Compound & Symmetry & Case & measured & Method & Remark & Result \\
\hline
(100)-oriented CuRh2W surface & I4/mmm & 3.9 Å thick film & - & WC & doubtful: it includes the strain energy of another functional's geometry & E_surf 2.87 J/m^2 \\
(001)-oriented Au8Rh surface & I4/mmm & 6.1 Å thick film & - & hybrid DFT (HSE06) & doubtful: it includes the strain energy of another functional's geometry & E_surf 1.13 J/m^2 \\
TiPtSi & P63mc & neutral Pt-on-Si antisite, 36-atom cell & - & r2SCAN+SOC & - & density of states within about 0.4 eV of the Fermi energy 0.410 states/eV per atom \\
(11-20)-oriented PtSrSb surface & P-6m2 & 11.3 Å thick film & - & DFT (r2SCAN) & - & work function Φ 3.83 eV \\
Ti5AlSn2 & I4/mcm & (100) surface, 10.5 Å film & - & hybrid DFT (HSE06) & - & theoretical electronic band gap 0.00 eV \\
Ag2AuPt & Pmm2 & neutral Ag vacancy (V_Ag) (next to 6 Ag, 2 Au and 4 Pt), relative to the pure elements, supercell of 32 atoms & - & DFT-PBEsol & - & defect formation energy 1.26 eV \\
Na3CrO4 & I-42m & (100) surface, 12.5 Å film & - & r2SCAN+rVV10 & doubtful: it includes the strain energy of another functional's geometry & E_surf 0.78 J/m^2 \\
V2Mn2O7 & P-1 & neutral O vacancy (Vac_O) (4-fold site), 66-atom host supercell & undoped V2Mn2O7 (beta, monoclinic thortveitite-like, C2/m): band gap 1.75 eV (powder, UV-vis diffuse reflectance) & HSE12 & doubtful & theoretical largest E_g near the Fermi energy 1.194 eV \\
(11-20)-oriented O3-TiNaS2 surface & - & 13.9 Å thick film & - & DFT (LDA) & doubtful: it includes the strain energy of another functional's geometry & E_surf 0.77 J/m^2 \\
MnRh5In4 & P4/mmm & (101) surface, 12.4 Å film & - & DFT (r2SCAN) & - & E_surf 2.02 J/m^2 \\
AlCu6Co & R-3m & - & - & DFT-PBEsol & - & lattice parameter a 4.021 Å; unit cell dimension c 19.80 Å \\
NaFeGe2O6 & C2/c & (001) surface, 5.3 Å film & - & r2SCAN+rVV10 & not the ground state & ionization potential (IP) 6.79 eV \\
SnPb3Se4 & Pmn21 & neutral Sn antisite on the Se site (Sn_Se) (site 2 of 3), 32-atom host supercell & - & DFT (r2SCAN) & - & mean outward displacement of first-shell atoms from the defect site 0.013 Å; maximum atomic displacement in the host lattice 0.375 Å \\
Ni2Pr2ON3 & Fmmm & - & - & DFT-PBEsol & - & theoretical density 8.280 g/cm³; ⟨d_NN⟩ 2.027 Å; lattice parameter a 6.419 Å; length of lattice vector b 7.536 Å; unit cell dimension c 7.582 Å; average distance between O and its 2 nearest neighbours 1.937 Å \\
Bi2SmO4Cl & P4/mmm & S-on-Cl substitution (S_Cl), substituted fraction x = 1/4 & - & DFT (r2SCAN) & doubtful: the cell isn't fully relaxed & density of states within about 0.4 eV of the Fermi energy 0.434 states/eV per atom; DOS spin polarization near E_F 79.69 %; total magnetic moment per cell 19 μB; largest local spin magnetic moment μ_spin 4.863 μB \\
Fe6YSi6 & P6/mmm & - & - & DFT (r2SCAN) & - & lattice parameter a 4.956 Å; unit cell dimension c 7.921 Å; theoretical density 5.839 g/cm³; ⟨d_NN⟩ 2.451 Å; minimum atomic pair distance r_min 2.341 Å \\
BeHgS2 & I-42d & - & - & DFT-PBEsol & - & incompressibility 77 GPa \\
NiSc5Mg4 & P4/mmm & - & - & WC & - & density of states within about 0.4 eV of the Fermi energy 1.032 states/eV per atom \\
L12 AuCu3 & Pm-3m & Co substituting for Cu, 1 in 24 & - & hybrid DFT (HSE06) & - & substitutional energy 0.04 eV \\
LaCoSb2 & P4/nmm & (101) surface, 8.0 Å film & - & HSE03 & - & net magnetization 0.44 Bohr magnetons per atom \\
Al2Se2S & P1 & - & - & SCAN & doubtful: it includes the strain energy of another functional's geometry & enthalpy of formation -1.08 eV atom⁻¹ \\
Zn2Hg2MgTe5 & R3m & - & - & DFT (r2SCAN) & - & theoretical smallest direct gap 0.653 eV \\
NiCo2RhRu & Cm & - & - & WC & doubtful: it includes the strain energy of another functional's geometry & enthalpy of formation 0.11 eV atom⁻¹ \\
Sc5As3 & P63/mcm & - & - & v2-sregTM & - & density of states within about 0.4 eV of the Fermi energy 0.748 states/eV per atom \\